Simulation summary

r²SCAN predicts that Ba4Se3Te in I4/mmm (+1% uniaxial strain along [110]) has a mean atomic volume of 39 Å³/atom. HSE06 gives Mg7ZnGe4 in P-43m a Debye temperature from elastic constants of 427.0 K. r2SCAN+SOC predicts that Ti6IrPd in I4/mmm, tetragonal has an electronic density of states near the Fermi level (within about 0.2 eV) of 1.066 states/eV per atom. r²SCAN gives Ta3Sn in Pm-3n (-3.6% biaxial strain in the (001) plane) a density of 15.50 g cm⁻³, a mean nearest-neighbour (NN) spacing of 2.643 Å, a minimum first-shell distance around Sn of 2.867 Å, a longest Sn–neighbour distance in the first coordination sphere of 2.992 Å and a lattice strain perpendicular to the (001) planes of 2.759 %. HSE06 predicts that Pb3Sn2SeTe4 in R-3m, rhombohedral ((11-20) plane strained biaxially by +1.6%, remaining dimensions unchanged) has a lowest optical phonon frequency at Γ (imaginary shown as negative) of -44.44 cm-1. rigid-ion Morse (force field) predicts that Ba2SrO3 in Cmcm, orthorhombic has a polycrystalline transverse sound velocity of 2.249 km s⁻¹ and a Debye temperature from elastic constants of 276.9 K. When unstrained HgS (F-43m) is measured, the volume is 25.05 Å³/atom (diffraction). PET-MAD-S 1.6+D3(BJ) (machine-learned potential) gives beta-HgS in F-43m, cubic ([001] axis strained uniaxially by +0.5%) a mean atomic volume of 26 Å³/atom. HSE06 predicts that MgHgTe2 in Pmn21, orthorhombic (at 4 GPa) (remark: doubtful: two programs disagree under PBEsol) has a mean atomic volume of 32 Å³/atom.